| formula | space group | system | functional | result | expt. |
|---|---|---|---|---|---|
| Ta2MoLi | Fm-3m | - | PET-OMAD-S (machine-learned potential) | formation energy per atom 0.18 eV/atom | - |
| cuprous chromite | C2/m, no. 12 | +1% biaxial strain in the (001) plane | GGA-PBEsol | largest on-site spin moment 2.688 μ_B; strain energy E_s 1.033 meV atom⁻¹; direction-averaged in-plane stress σ_ip (positive for tension) 1.882 GPa | unstrained CuCrO2 (R-3m): ordered moment 2.8 μB (single crystal, for Cr, 5 K, neutron diffraction) |